DFT-HSE06 gives ZrSn₂O₆ in P4₂/mnm a calculated direct gap Eg^dir of 4.26 eV. r²SCAN, averaged at 300 K gives KFeSe₂ in C2/m an average hole effective mass of 1.11 m_0. HSE06+D3 predicts that LaHgI₅ in C2/m has an atomic volume of 36.2 Å³/atom. DFT-r2SCAN gives CaIrCuH₆ in R3m a calculated direct gap Eg^dir of 2.47 eV. DFT-r2SCAN predicts that KTaO2(OH)2 in P31m has a ρ_calc of 5.07 g/cm³ and a cohesive energy of 5.28 eV per atom. DFT-r2SCAN predicts that CsRbCoH₅ in Ama2 has an atomic volume of 17.3 Å³/atom. r²SCAN, on the structure from HSE06 predicts that CuAsTe₂ in P3m1 has a high-frequency dielectric constant calculated with r2SCAN of 37.72. r²SCAN+rVV10 predicts that ScOI (scandium oxyiodide) in Pmmn has an enthalpy of formation of -2.81 eV per atom. r²SCAN+rVV10 gives α-gallium germanium telluride a ρ_calc of 5.39 g/cm³. Measurements on it find a density of 5.46 g/cm³ (rhombohedral, calculated from lattice parameters, X-ray). r²SCAN+rVV10 predicts that BaPoO₃ in R3c has a calculated band gap of 2.24 eV. DFT-PBEsol gives Zr₆FeAl₂ in P6̄2m a total magnetic moment per atom of 0.00 μB per atom. DFT-r2SCAN predicts that trirutile-type lithium hexafluorotitanate has an atomic volume of 10.5 Å³/atom. In the lab, it shows a volume of 10.64 Å³/atom (diffraction). DFT-r2SCAN predicts that antiperovskite Sc3InN in Pm-3m has a frequency of the lowest-lying optic mode at the zone centre of 154 cm⁻¹ and a highest Γ-point phonon frequency without LO–TO splitting of 476 cm⁻¹. DFT-r2SCAN gives MgCuSn in F-43m an energy width ΔE of the transparent range above the lowest plasmon resonance of 0.02 eV, a hyperbolic bandwidth of 0.00 eV, a C* (CIE L*C*h) of 38, a L* value of 55, a CIELAB a* of 22 and a b* value of -31. the Bethe-Salpeter equation (on r²SCAN's bands) predicts that rock salt lithium chloride has a total oscillator strength density of the lowest-lying bright exciton of 41.79 per nm³, a ΔEST of 232.3 meV, a BSE binding energy of the lowest singlet exciton of 1.061 eV and an energy separation from S1 to the first bright excitonic state of 0.000 meV. DFT-r2SCAN gives Cs₃SbTe₃ in R3m an optical dielectric constant calculated with r2SCAN of 4.81. r²SCAN, of the electrons alone gives double perovskite cesium sodium lanthanum chloride a linear birefringence of 0.000 and a RI of 1.630. r²SCAN+D4 predicts that YGeTe₄ in P4/nmm has a ρ_calc of 6.31 g/cm³, a ΔE vs. competing phases of 21 meV atom⁻¹ and an electronic DOS g(EF) of 0.17 per eV per atom. DFT-r2SCAN predicts that Zn₂ScNbO₆ in R3 (remark: without LO-TO splitting) has a highest phonon wavenumber at q = 0 (without LO–TO splitting) of 771 cm⁻¹. DFT-r2SCAN gives YAu₃ in Pmmn an atomic volume of 19.8 Å³/atom. DFT-r2SCAN gives BeSi₃P₂ in I4̄m2 a ρ_calc of 2.40 g/cm³, a ΔE vs. competing phases of 44 meV atom⁻¹ and a cohesive energy of 4.35 eV per atom. Boltzmann equation in r²SCAN+U gives Ca₂CoNbO₆ in R3̄ (temperature: 300) a r2SCAN+U BTE lattice thermal conductivity κ_lat at 300 K, averaged over x, y and z of 2.93 W/mK, a lattice thermal conductivity along the least conductive direction at 300 K (BTE, r2SCAN+U) of 2.76 W/mK and a lattice thermal conductivity anisotropy κ_max/κ_min at 300 K (r2SCAN+U, BTE) of 1.09. evGW0 predicts that Hg2SiTe4 in I-4 has a calculated band gap of 1.45 eV. HSE06, of the electrons alone, at long wavelengths gives Cs₂AgYF₆ in Fm3̄m a linear birefringence of 0.000 and a RI of 1.500.